| formula | space group | case | theory | remark | result | observed |
|---|---|---|---|---|---|---|
| CaYAgS3 | C2/m, monoclinic | Te_S center (next to 4 Ag and 2 Y), 1 in 18 | DFT-LDA | doubtful: it includes the strain energy of another functional's geometry | substitution energy E_sub 1.50 eV | - |
| Ta6MnAl6 | R-3m, rhombohedral | W_Ta center (14-fold site), 1 in 24 | GGA-PBEsol | not the ground state | DOS within ~0.4 eV of EF 0.670 states/eV per atom; spin polarisation in the vicinity of the Fermi level -6.65 %; total spin moment ms of the cell 7.7 Bohr magnetons; highest spin magnetic moment among all atomic sites 1.768 Bohr magnetons | - |
| Co3AgAl4 | Im-3m, cubic | - | r²SCAN-L | - | DOS within ~0.4 eV of EF 0.429 states/eV per atom; spin polarisation in the vicinity of the Fermi level 18.02 %; highest spin magnetic moment among all atomic sites 0.579 Bohr magnetons | - |
| KNa2P | Pmmn, orthorhombic | (100) face, 14.7 Å film | HSE | - | γ_surf 0.46 J/m2 | - |
| Ni2GaP | P21/c, monoclinic | - | HSE | - | theoretical E_gap 0.00 eV | - |
| Fr2HCl | R-3m | neutral Cl vacancy, 28-atom cell, from the pure elements | GGA-PBEsol | - | defect formation enthalpy ΔHf 4.20 eV | - |
| La2PdZn | P21/m, monoclinic | (010) face, 9.2 Å film | r²SCAN | - | vacuum work function 3.04 eV | - |
| NbPtGe | P21/m, monoclinic | (010) face, 3.9 Å film | HSE03 | - | theoretical E_gap 0.00 eV | bulk NbPtGe (Pnma): band gap = 0 eV (metallic, no gap) |
| Mg2Al2S2Se3 | P-3m1, trigonal | 2D sheet, 2 layers | rVV10 | - | ionization potential 4.89 eV | - |
| BaCaPb | P4/nmm, tetragonal | (100) face, 10.5 Å film | DFT-LDA | - | electron affinity 2.62 eV | - |
| NbCo | P63/mmc, hexagonal | - | GGA-PBEsol | - | cell volume per atom 13.7 Å3/atom | - |
| NbCo4Cu | F-43m, cubic | Ir_Co center, 1 in 16 | r²SCAN+rVV10 | - | DOS within ~0.4 eV of EF 0.882 states/eV per atom; spin polarisation in the vicinity of the Fermi level -46.21 %; total spin moment ms of the cell 20.52 Bohr magnetons; highest spin magnetic moment among all atomic sites 1.675 Bohr magnetons | - |